DFT results

When CdPd₂F₆ (No. 141) is calculated with DFT-r2SCAN, the net moment is 0.00 μB/atom.

When K2NaOsO6 (Fmm2) is calculated with DFT-HSE06, the theoretical least direct gap is 2.73 eV and the density is 4.32 g/cm³.

When KMo₂Cl₄F₃ (No. 5) is calculated with DFT-r2SCAN, the volume is 21.1 Å³/atom.

We ran GW (G0W0 from r²SCAN) on LiBF4 (I41/amd) and found that its theoretical band gap is 14.82 eV.

When KLiUF₈ (No. 82) is calculated with DFT-HSE06, the volume is 15.7 Å³/atom.

We ran DFT-r2SCAN on K3CuO2 (I4/mmm) and found that its net moment is 0.00 μB/atom.

When CuCrO₄ (No. 63) is calculated with DFT-r2SCAN, the energy of formation is -1.44 eV/atom.

We ran DFT-r2SCAN on Sr₂As₂O₃Se₂ (No. 5) and found that its net moment is 0.00 μB/atom.

When Na₃Sc₃C₂Cl₄ (No. 164) is calculated with DFT-r2SCAN, the volume is 17.4 Å³/atom.

When RbV3O6 (P-1) is calculated with r²SCAN+U, the volume is 15.1 Å³/atom.

We ran r²SCAN+U on Cs₂MnVI₆ (No. 225) and found that its density is 4.75 g/cm³ and its energy above competing phases is 67 meV/atom.

We ran DFT-r2SCAN on Ba₂Cu₃O₆ (No. 47) and found that its net moment is 0.09 μB/atom.

We ran DFT-r2SCAN on ZrFe₅P₂ (No. 166) and found that its largest atomic moment is 2.82 μB, its magnetisation is 1.34 T, its size of the spin polarisation at Fermi level is 5 % and its lead of parallel spins over the best other order is 18 meV per magnetic atom.

When NaScS2 (I41/amd) is calculated with DFT-r2SCAN, the density is 2.80 g/cm³, the energy above competing phases is 86 meV/atom and the cohesive energy is 4.69 eV/atom.

We ran r²SCAN+rVV10 on EuSb₂O₄Cl (No. 123) and found that its largest atomic moment is 5.98 μB, its magnetisation is 0.00 T and its lead of parallel spins over the best other order is -3 meV per magnetic atom.

When Bi₂NiFeO₆ (No. 99) is calculated with r²SCAN+U, the volume is 12.6 Å³/atom.

When Li₂LaRh (No. 225) is calculated with r²SCANh, the density is 5.95 g/cm³.

We ran r²SCAN+U on MgFe₂O₄ (No. 14) and found that its theoretical band gap is 2.14 eV.

When LaGdF₆ (No. 187) is calculated with DFT-r2SCAN, the density is 6.58 g/cm³, the energy above competing phases is 49 meV/atom and the cohesive energy is 6.06 eV/atom.

We ran DFT-PBE on Y8Ge3I8 (R-3m) and found that its density is 4.61 g/cm³, its energy above competing phases is 21 meV/atom, its cohesive energy is 4.09 eV/atom and its states at Fermi level is 0.58 per eV per atom.

We ran r²SCAN+rVV10 on Ag₃CuF₆ (No. 87) and found that its density is 6.33 g/cm³, its energy above competing phases is 13 meV/atom and its cohesive energy is 3.34 eV/atom.

We ran DFT-r2SCAN on Pt₃PbBiS₂ (No. 166) and found that its density is 11.33 g/cm³, its energy above competing phases is 80 meV/atom and its states at Fermi level is 0.33 per eV per atom.

We ran DFT-r2SCAN on BaAg2GeS4 (I-42m) and found that its volume is 23.7 Å³/atom. As measured, BaAg2GeS4 (I-42m) has a volume of 23.36 Å³/atom (diffraction).

When Li₅Cr₂H₁₃ (No. 12) is calculated with DFT-r2SCAN, the largest atomic moment is 0.85 μB and the magnetisation is 0.15 T.